Simulation summary

triuranium octoxide in P-31m, no. 162; HSE06; largest local magnetic moment (spin contribution) 0.908 μ_B
VTa3O8 in I-42m, no. 121; HSE06; largest local magnetic moment (spin contribution) 1.915 μ_B
PbFe2Sr3O9 in P-3m1, no. 164; HSE06; largest local magnetic moment (spin contribution) 3.700 μ_B
HfVW2O10 in Cm; HSE06; largest local magnetic moment (spin contribution) 0.955 μ_B
LiGaMn2O6 in R3, spins alternating (0001) planes; r2SCAN; largest local magnetic moment (spin contribution) 2.751 μ_B; energy difference ΔE with respect to the ferromagnetically initialised state 11.75 meV per Mn atom
antifluorite potassium hexachlororhenate, +3% [001] uniaxial strain, lateral dimensions fixed; TASK (remark: not the ground state); largest local magnetic moment (spin contribution) 2.471 μ_B; vs experiment: unstrained K2ReCl6 (Fm-3m): ordered moment 2.6 μB (for Re, neutron diffraction)
CrInFBrCl in Pmm2, no. 25, in the ferromagnetic phase; HSE06; largest local magnetic moment (spin contribution) 3.704 μ_B
MnBaNa2P2O8 in P-3m1, no. 164; PBEsol+SOC; largest local magnetic moment (spin contribution) 4.496 μ_B; largest magnitude of the atomic orbital moment μL 0.000 μ_B
CuVO2 in P63/mmc, no. 194; HSE06 (remark: doubtful: the run may have ended in a false, metastable or unconverged electronic or spin state); largest local magnetic moment (spin contribution) 0.059 μ_B
UNa2F6 in P321, no. 150; GAM; largest local magnetic moment (spin contribution) 1.997 μ_B
MnCrF6 in R-3, no. 148; HSE06; largest local magnetic moment (spin contribution) 3.721 μ_B
MnGe4S5 in I4, no. 79; PBEsol+U+SOC (remark: not the ground state); largest local magnetic moment (spin contribution) 4.498 μ_B; largest magnitude of the atomic orbital moment μL 0.004 μ_B
CuAcF6 in R-3m, no. 166; PBEsol (remark: not the ground state); largest local magnetic moment (spin contribution) 1.070 μ_B
NiLi4N2 in Immm, no. 71; r²SCAN+rVV10 (remark: not the ground state); largest local magnetic moment (spin contribution) 1.172 μ_B
IrCs4S4 in C2/m, no. 12; TASK (remark: not the ground state); largest local magnetic moment (spin contribution) 1.564 μ_B
beta-O in R-3m, +1% biaxial strain in the (0001) plane; r2SCAN; largest local magnetic moment (spin contribution) 0.653 μ_B
OsCl4 in Cmmm, +2% biaxial strain in the (001) plane; HSE06+D3; largest local magnetic moment (spin contribution) 1.476 μ_B; strain-induced change in total energy 0.540 meV/atom; average in-plane normal stress (+ tensile, − compressive) 0.319 GPa
MnCdSSe in Pmm2, no. 25, collinear AFM, moments changing sign from one (010) plane to the next; PBEsol; largest local magnetic moment (spin contribution) 4.084 μ_B; energy difference ΔE with respect to the ferromagnetically initialised state -191.9 meV per Mn atom
Ga2Fe6N in P4/mmm, no. 123, +1.6% equibiaxial strain in (001); HSE06; largest local magnetic moment (spin contribution) 2.884 μ_B
IrPO2F6 in Cmmm, no. 65; rev-vdW-DF2; largest local magnetic moment (spin contribution) 1.203 μ_B
MnCu2GeSe4 in Pmn21, no. 31; GAM; largest local magnetic moment (spin contribution) 4.362 μ_B
TiMo2Hf2O10 in R3m, no. 160; MS1; largest local magnetic moment (spin contribution) 1.778 μ_B
TiAl2MnO6 in R3, no. 146, +1% equibiaxial strain in (0001); r2SCAN (remark: not the ground state); largest local magnetic moment (spin contribution) 4.239 μ_B; strain-induced change in total energy 2.913 meV/atom; average in-plane normal stress (+ tensile, − compressive) 4.863 GPa
TbNaSe2 in R-3m, no. 166, -1.5% equibiaxial strain in (11-20); PBEsol; largest local magnetic moment (spin contribution) 5.759 μ_B; strain-induced change in total energy 3.132 meV/atom; average in-plane normal stress (+ tensile, − compressive) -1.295 GPa
TiCoF6 in Fm-3m, no. 225, using the MnTiF6 cell parameters; HSE06; largest local magnetic moment (spin contribution) 2.808 μ_B
Li14Mn2O9 in P-3, +1% biaxial strain in the (0001) plane; AM05; largest local magnetic moment (spin contribution) 4.124 μ_B
Hf2VTiS8 in P-3m1, no. 164; r²SCAN+D3(BJ); largest local magnetic moment (spin contribution) 1.263 μ_B
cuprous ferrite in P63/mmc, no. 194, moments aligned in the same direction; PBEsol; largest local magnetic moment (spin contribution) 1.006 μ_B; density of states N(E) averaged over approximately EF ± 0.4 eV 0.619 states/eV per atom; near-EF spin polarization -87.62 %; vs experiment: CuFeO2 (R-3m): ordered moment 4.4 μB (for Fe, by neutron diffraction)
Rb2MnBr4 in Fmmm, -1% uniaxial strain along [001]; BLYP; largest local magnetic moment (spin contribution) 4.463 μ_B
VCa2O4 in Pbam, no. 55, collinear AFM, moments changing sign from one (010) plane to the next; BLYP; largest local magnetic moment (spin contribution) 0.987 μ_B
rokühnite (H4FeO2Cl2), +3% [001] uniaxial strain, lateral dimensions fixed; B3LYP; largest local magnetic moment (spin contribution) 3.645 μ_B
CrCuRb2Cl6 in P-3m1, no. 164, moments aligned in the same direction; LDA (VWN)+U; largest local magnetic moment (spin contribution) 2.893 μ_B